Calculated properties

Compound  Symmetry  System  experiment  Method  Result
HfTiCSi  Pmc2₁, orthorhombic  -  -  PBE  a-axis length 3.327 Å; lattice parameter b 4.806 Å; cell length c 6.627 Å
CdMgS₂  P3m1, trigonal  Ag-on-Cd substitution (Ag_Cd), 1/9 substitution  -  PBEsol  a-axis length 4.056 Å; cell length c 6.604 Å; mean distance between the dopant and its 4 nearest neighbours 2.477 Å; volume change per atom -0.604 %
In₃Ga₄P₅As₂  Cm, monoclinic  -  -  r2SCAN  a-axis length 17.61 Å; lattice parameter b 4.025 Å; cell length c 9.875 Å
LiCo₂O₄  Imma, orthorhombic  Na-on-Li substitution (Na_Li), 1/4 substitution  -  PBEsol  a-axis length 5.584 Å; lattice parameter b 5.705 Å; cell length c 8.079 Å; mean distance between the dopant and its 6 nearest neighbours 2.141 Å; volume change per atom 2.436 %
InGaNAs  R3m, rhombohedral  -  -  PBE  a-axis length 3.808 Å; cell length c 18.76 Å
Ti3Sn  Cmcm  -  a = 5.87, b = 10.37, c = 4.76 Å (93 K, powder X-ray diffraction, on the paper's own axes); Ti3Sn (P63/mmc): density 6 g/cm³  PBEsol  a-axis length 5.696 Å; lattice parameter b 10.39 Å; cell length c 4.693 Å; density 6.272 g/cm3; average nearest-neighbor distance 2.797 Å; shortest interatomic contact 2.746 Å
TiZrO4  I41/a  -  TiZrO4 (orthorhombic, Pbcn): density 5.15 g/cm³ (theoretical density from unit cell)  PBEsol  a-axis length 4.949 Å; cell length c 10.41 Å; density 5.288 g/cm3; average nearest-neighbor distance 1.895 Å; average distance from Zr to its 8 nearest neighbors 2.195 Å
Ir₂PtNiSi₄  Pm, monoclinic  Au-on-Ir substitution (Au_Ir) (next to 2 Ir, 2 Ni and 6 Si), 1/8 substitution  -  PBEsol  a-axis length 5.359 Å; lattice parameter b 3.498 Å; cell length c 5.966 Å; mean distance between the dopant and its 10 nearest neighbours 2.630 Å; volume change per atom 0.600 %
Rh2O3  R-3c  N substituting for O, 4.17% N  -  r2SCAN  a-axis length 5.155 Å; cell length c 13.83 Å; mean distance between the dopant and its 4 nearest neighbours 1.993 Å; volume change per atom -0.190 %
CoNiSi₄  R3̄m, rhombohedral  Ge-on-Si substitution (Ge_Si) (10-fold site), 1/16 substitution  -  PBEsol  a-axis length 3.784 Å; cell length c 18.55 Å; mean distance between the dopant and its 10 nearest neighbours 2.545 Å; volume change per atom 0.986 %
In₃GaP₄  P4̄3m, cubic  Si-on-P substitution (Si_P), 1/16 substitution  -  PBEsol  a-axis length 5.775 Å; mean distance between the dopant and its 4 nearest neighbours 2.502 Å; volume change per atom 0.432 %
SiC  P3m1, trigonal  N-on-C substitution (N_C) (site 4 of 5), 5% N doping  -  r2SCAN  a-axis length 3.073 Å; cell length c 12.56 Å; mean distance between the dopant and its 4 nearest neighbours 1.918 Å; volume change per atom -0.527 %
Ti₂NbCN₂  Immm, orthorhombic  P-on-N substitution (P_N), 25% P doping  -  PBEsol  a-axis length 3.128 Å; lattice parameter b 4.415 Å; cell length c 9.442 Å; mean distance between the dopant and its 6 nearest neighbours 2.385 Å; volume change per atom 9.691 %
fcc Al  -  -  a = 4.05 Å (pure aluminum), density 2.7 g/cm³ (fcc)  PBEsol  a-axis length 4.019 Å; density 2.761 g/cm3; average nearest-neighbor distance 2.842 Å; shortest interatomic contact 2.842 Å
MgHgZn2S4  P3m1  -  -  PBE  a-axis length 3.977 Å; cell length c 13.15 Å
Hf₂TiSe₆  C2/m, monoclinic  -  -  PBE+D3(BJ)  a-axis length 13.59 Å; lattice parameter b 3.643 Å; cell length c 8.708 Å; β (conventional cell) 105.9 deg
InAl₃PAs₃  Cm, monoclinic  Mg-on-In substitution (Mg_In), 1/4 substitution  -  PBEsol  a-axis length 8.095 Å; lattice parameter b 8.045 Å; cell length c 7.005 Å; mean distance between the dopant and its 4 nearest neighbours 2.565 Å; volume change per atom -0.299 %
InAl₃P₄  I4̄2m, tetragonal  -  -  PBEsol  a-axis length 5.568 Å; cell length c 11.12 Å
Hg₂SeTe  R3m, rhombohedral  -  -  r2SCAN  a-axis length 4.516 Å; cell length c 22.15 Å
CoPtSi₂  Pmc2₁, orthorhombic  -  -  PBEsol  a-axis length 3.366 Å; lattice parameter b 5.892 Å; cell length c 5.267 Å; density 9.862 g/cm3; average nearest-neighbor distance 2.290 Å; shortest interatomic contact 2.257 Å
zinc-blende TiC  F-43m  -  -  PBEsol  a-axis length 4.690 Å
HfTiO₄  P2/c, monoclinic  -  HfTiO4 (Pbcn): density 7.21 g/cm³  PBE  a-axis length 4.785 Å; lattice parameter b 5.621 Å; cell length c 5.082 Å; density 7.061 g/cm3; average nearest-neighbor distance 1.941 Å; β (conventional cell) 92.45 deg
CaScPt₄  F4̄3m, cubic  Ti-on-Ca substitution (Ti_Ca), 1/4 substitution  -  PBEsol  a-axis length 7.468 Å; mean distance between the dopant and its 16 nearest neighbours 3.095 Å; volume change per atom -1.740 %
ZB InP  -  -  a = 5.86 Å (zinc blende, powder XRD), density 4.74 g/cm³  LDA  a-axis length 5.823 Å; density 4.906 g/cm3; average nearest-neighbor distance 2.521 Å; shortest interatomic contact 2.521 Å